First-principles data

Q: What does r2SCAN+U give for the (100) surface of NdCu3Fe4O12 (Im-3) (remark: 4f levels left out)?
A: The ionization energy is 5.60 eV.

Task: estimate the r2SCAN result for the (100) surface of GeSe (P213).
Answer: ionization energy 5.17 eV
Experimentally, GeSe (orthorhombic layered, Pnma) has an ionisation energy of 5.12 eV ((100) face, UPS).

Task: estimate the r2SCAN result for a (0001) slab of Ba<sub>6</sub>SrBr<sub>14</sub> (R-3).
Answer: ionization energy 7.01 eV

Q: What does r2SCAN give for a (110) slab of half-Heusler ScNiSb (no spin)?
A: The ionization energy is 3.90 eV.

Task: estimate the r2SCAN result for the (013) surface of Ba2Sb2Te5 (P212121).
Answer: ionization energy 4.26 eV

Q: What does r2SCAN give for a (11-20) slab of AlSi<sub>3</sub>C<sub>3</sub>N (P3m1)?
A: The ionization energy is 5.06 eV.

Task: estimate the r2SCAN+rVV10 result for a (010) slab of Cu<sub>2</sub>O(NO<sub>3</sub>)F (Fdd2).
Answer: ionization energy 6.00 eV

Q: What does r2SCAN+rVV10 give for a (010) slab of CdAlSbSe (Cc)?
A: The ionization energy is 5.33 eV.